formula & space group & case & functional & remark & result & experimental value \\
\hline
Zr$_{3}$W$_{3}$Al$_{2}$C$_{4}$ & P3m1 & - & vdW-DF-cx & - & density of states within about 0.4 eV of the Fermi level 0.426 states/eV per atom & - \\
B2 RuSi & - & - & PBEsol & doubtful & density of states within about 0.2 eV of the Fermi level 0.126 states/eV per atom & - \\
Fe$_{3}$Pt$_{3}$PdNi$_{5}$ & Pm & - & PET-OMat-S (machine-learned potential) & - & volume 12.8 Å³/atom & - \\
AuAg$_{2}$In$_{2}$ & Aea2 & - & r2SCAN & - & density of states within about 0.2 eV of the Fermi level 0.401 states/eV per atom & - \\
Ru2Ir & Immm & - & optB88-vdW & - & theoretical band gap 0.00 eV & - \\
Co$_{2}$Pt$_{3}$Si$_{10}$ & I4/mmm & +2.4% equibiaxial strain in (001), other strain components zero & PBEsol & - & density of states within about 0.4 eV of the Fermi level 0.203 states/eV per atom; energy relative to the unstrained cell 17.19 meV/atom; mean in-plane stress, positive in tension 7.490 GPa & - \\
Pt3NiGeSi3 & Pm & at 4 GPa & PBE & - & density of states within about 0.2 eV of the Fermi level 0.266 states/eV per atom & - \\
thortveitite (Sc2Si2O7) & C2/m & -1% biaxial strain in the (001) plane & PET-OMat-S+D3(BJ) (machine-learned potential) & - & energy relative to the unstrained cell 1.651 meV/atom; mean in-plane stress, positive in tension -2.298 GPa & - \\
Ga$_{2}$CS & P3m1 & - & LDA & - & theoretical smallest direct gap 1.408 eV & - \\
AuSbS$_{2}$ & R3m & - & r2SCAN & doubtful: the gap is so narrow that the bands may be inverted & mean electron effective mass 0.07 m_e & - \\
SnPbSeTe & R3m & - & LDA & - & volume 28.7 Å³/atom & - \\
ordered Ga$_{0.75}$Al$_{0.25}$N & Pm & - & LDA & - & mean electron effective mass 0.23 m_e & - \\
ZrSeTe & - & sheet & PBEsol & - & lattice constant a 3.812 Å; mean distance to the nearest neighbour 2.737 Å; height between the outermost atoms 3.376 Å; shortest distance from Te to its first shell of neighbours 2.901 Å; longest distance from Te to its first shell of neighbours 2.901 Å & - \\
GaBC & P$\bar{6}$m2 & - & PBE & - & volume 10.9 Å³/atom & - \\
Mo3Se5S & - & sheet, -0.75% biaxial strain in its plane & HSE06 & doubtful & electron affinity 3.84 eV & - \\
Li$_{2}$AgIn & F$\bar{4}$3m & - & vdW-DF-C09 & - & volume 17.2 Å³/atom & volume = 17.74 Å³/atom (diffraction) \\
CuSbBr2I2 & P2/m & at 1.5 GPa & LDA+U & doubtful & mean electron effective mass 0.35 m_e & - \\
GaAl4P5 & Imm2 & - & PET-MAD-S 1.6+D3(BJ) (machine-learned potential) & - & bulk modulus 82 GPa & - \\
PtS$_{2}$ & P$\bar{3}$m1 & (0001) in-plane biaxial strain of +1% & GFN1-xTB (tight binding) & - & volume 16.2 Å³/atom & unstrained PtS2 (P-3m1): volume = 18.26 Å³/atom (diffraction) \\
zinc-blende GaN & - & ε_[001] = +0.75%, uniaxial & r2SCAN+D3(BJ) & - & volume 11.6 Å³/atom & unstrained GaN (P63mc): volume = 11.52 Å³/atom (diffraction) \\
2H-SnS$_{2}$ & P$\bar{3}$m1 & (0001) in-plane biaxial strain of -1.6% & LDA & - & volume 21.1 Å³/atom & - \\
ordered Cd$_{0.25}$Mg$_{0.75}$O & P$\bar{4}$m2 & - & r2SCAN & - & density 4.024 g/cm³; lattice constant a 3.301 Å; mean distance from the Mg site to its 4 nearest neighbours 1.979 Å & - \\
PbO & - & sheet & PBEsol & - & electron affinity 2.10 eV & - \\
ordered Sn$_{0.5}$Ge$_{0.25}$Si$_{0.25}$O$_{2}$ & Imm2 & - & r2SCAN & - & hole mass (harmonic mean over directions) 1.393 m_e & - \\